1. CuAu-ordered CuInS2 (P-4m2): HSE06 theoretical largest energy gap near the Fermi level 1.162 eV, theoretical gap between the highest occupied and lowest unoccupied levels 1.162 eV [experiment: CuInS2 (chalcopyrite, I-42d): band gap = 1.5 eV]
2. ordered Cd₀.₈Zn₀.₂S₀.₈Te₀.₂ (I-4m2), Br_S (next to 4 Cd), substitution level 1/12: EV93 theoretical largest energy gap near the Fermi level 0.955 eV, theoretical gap between the highest occupied and lowest unoccupied levels 0.000 eV
3. TlSbP₂S₆ (P2₁): TM theoretical largest energy gap near the Fermi level 2.328 eV, theoretical gap between the highest occupied and lowest unoccupied levels 2.328 eV [experiment: band gap = 2.34 eV (powder, diffuse reflectance)]
4. Ge2As2Te5 (P-3m1), Bi substituting for As, 1 in 8: revTPSS theoretical largest energy gap near the Fermi level 0.342 eV, theoretical gap between the highest occupied and lowest unoccupied levels 0.342 eV